Calculated properties

[DFT (PBEsol)] ZrNb2W in Fm-3m: shear modulus G = 42 GPa, elastic modulus = 116 GPa
[r2SCAN+rVV10] Cs2Sb3 in Fmmm: average volume per atom = 47.1 Å3/atom
[DD-r2SCANH with spin-orbit coupling] CuSi2BAs4 in I-4: Eg^dir − Eg (DD-r2SCANH) = 0.12 eV
[r2SCAN meta-GGA] V3B2 in P4/mbm: enthalpy of formation = -0.80 eV/atom [lab value: formation enthalpy -303.76 kJ/mol, or -0.62965 eV/atom (298 K)]
[r2SCAN meta-GGA] Lu5Y5Ni4Pt4Cu2Pb2Sb8 in I-4: average volume per atom = 22.2 Å3/atom
[r2SCAN meta-GGA] CaY3O2N2 in P4/mmm: average volume per atom = 14.2 Å3/atom
[HSE06 hybrid DFT] SiS2F12 in R-3: calculated minimum vertical gap between the valence and conduction bands = 7.44 eV
[r2SCAN meta-GGA] ThZrNi2InBi in Fdd2: average volume per atom = 21.9 Å3/atom
[r2SCAN meta-GGA] indium monosulfide in Pnnm: average volume per atom = 24.8 Å3/atom [lab value: volume 23.29 Å³/atom (diffraction)]
[r2SCAN meta-GGA] ZrNi2BeBC in I4mm, (110) face, spin polarization neglected: E_surf = 2.05 J m-2
[Meep, on r2SCAN+U with the gap of HSE06] NbV3O10 in P4: extinction ratio of the wire-grid polariser at a wavelength of 248 nm = 42.8 dB, pass-axis transmittance of the wire grid at 248 nm = 40 %
[r2SCAN+U] K4ZnMnV4O14 in P-4 (remark: the magnetic order is undecided): total magnetic moment per atom = 0.21 μB/atom